DFT results

When BaO3Ti (Pm-3m) is measured, the band gap is 3.41 eV (thermal gap from high-temperature equilibrium conductivity (above 600 C), conductivity minimum vs PO2). When cubic BaO3Ti (Pm-3m, no. 221) is calculated with LDA+SOC, the theoretical band-gap energy is 1.7 eV.
When tetragonal LaPd6Zr (P4/mmm, no. 123) (+0.75% uniaxial strain parallel to [100]) is calculated with r2SCAN-L, the theoretical band-gap energy is 0.0 eV.
When rhombohedral CrP2Se6 (R3, no. 146) is calculated with sX-LDA, the theoretical band-gap energy is 0.0 eV.
Experiment gives unstrained MoP (P-6m2) a band gap of 0 eV (a metal, no gap). When hexagonal MoP (P6_3/mmc, no. 194) ((0001) in-plane biaxial strain of +1%) is calculated with DFT (LDA), the theoretical band-gap energy is 0.0 eV.
We ran hybrid DFT (HSE06) on monoclinic Al6Zr (C2/m, no. 12) (using the TiAl6 cell parameters) and found that its theoretical band-gap energy is 0.0 eV.
We ran DFT (r2SCAN) on orthorhombic As4MoNb2Ta (Pmm2, no. 25) and found that its theoretical band-gap energy is 0.0 eV.
We ran DFT (LDA) on CsNaLaRuO6 (F-43m) and found that its theoretical band-gap energy is 0.0 eV.
When orthorhombic Au2Se4SiZn (Pmn2_1, no. 31) (under uniaxial strain of -3% in the [001] direction, other dimensions fixed) is calculated with hybrid DFT (HSE06), the theoretical band-gap energy is 1.8 eV.
We ran HSEsol on trigonal S4Sn2Te2Zr (P-3m1, no. 164) (under an applied pressure of 6 GPa) and found that its theoretical band-gap energy is 0.0 eV.
We ran PBEsol+DMFT on tetragonal Al2MnNbPt4 (P4/mmm, no. 123) (using the CrMnPt4Al2 cell parameters) and found that its theoretical band-gap energy is 0.0 eV.
When triclinic ordered Zr0.5Ti1.5B (P1, no. 1) (P1 site ordering, fraction of unlike pairs = 41%) is calculated with HISS, the theoretical band-gap energy is 0.0 eV.
We ran DFT (r2SCAN) on tetragonal CrGeNi6 (P4/mmm, no. 123) and found that its theoretical band-gap energy is 0.0 eV.
When Mg2Sc3GaO8 (R-3m) is calculated with DFT (PBEsol), the theoretical band-gap energy is 3.7 eV.
When monoclinic AsITe (Pm, no. 6) (Pm site ordering, fraction of unlike pairs = 67%) is calculated with r2SCAN+D3(BJ), the theoretical band-gap energy is 0.8 eV.
We ran LAK on rhombohedral BGa2InP4 (R3m, no. 160) and found that its theoretical band-gap energy is 0.6 eV.
When monoclinic AlGa3I4S4 (Cm, no. 8) is calculated with DSH, the theoretical band-gap energy is 3.0 eV.
When monoclinic Co4Ge4TaV3 (Pm, no. 6) is calculated with AM05, the theoretical band-gap energy is 0.0 eV.
We ran hybrid DFT (HSE06) on triclinic CaO10SrTi4 (P1, no. 1) (using the SrCaGe4O10 cell parameters) and found that its theoretical band-gap energy is 4.6 eV.
When In3Ga5N5As3 (Pmm2) is calculated with DFT (PBEsol), the theoretical band-gap energy is 0.0 eV.
We ran evGW@r2SCAN on orthorhombic CSe2 (Pbcn, no. 60) and found that its theoretical band-gap energy is 5.3 eV.
When tetragonal CaHf2Pt3 (P4/mmm, no. 123) is calculated with LAK, the theoretical band-gap energy is 0.0 eV.
When orthorhombic AgNOSi (Cmcm, no. 63) is calculated with hybrid DFT (HSE06), the theoretical band-gap energy is 0.0 eV.
We ran hybrid DFT (HSE06) on Sc2Rh4Cu2B (I4/mmm) and found that its theoretical band-gap energy is 0.0 eV.
We ran hybrid DFT (HSE06) on monoclinic HgMg2SSe3Zn (Cm, no. 8) (under an applied pressure of 1.5 GPa) and found that its theoretical band-gap energy is 2.3 eV.
We ran HSE12s on V2CrMn3 (R-3m) and found that its theoretical band-gap energy is 0.0 eV.
When Cu2MnSiS3Se (Cm) is calculated with hybrid DFT (HSE06), the theoretical band-gap energy is 2.3 eV.
When cubic AlLiPdZr (F-43m, no. 216) is calculated with HSEsol, the theoretical band-gap energy is 1.1 eV.
We ran hybrid DFT (HSE06) on La3AgN3 (P4/mmm) and found that its theoretical band-gap energy is 0.0 eV.
We ran hybrid DFT (HSE06) on trigonal MgPbS3Sn (P3m1, no. 156) and found that its theoretical band-gap energy is 0.6 eV.
We ran DFT (r2SCAN) on rhombohedral NaSScSe (R3m, no. 160) (using the NaYSSe cell parameters) and found that its theoretical band-gap energy is 2.1 eV.
We ran DFT (r2SCAN) on monoclinic ordered Ta1.75Nb0.25C (Pm, no. 6) and found that its theoretical band-gap energy is 0.0 eV.
When triclinic C5H5N3O (P-1, no. 2) is calculated with DFT (LDA), the theoretical band-gap energy is 2.0 eV.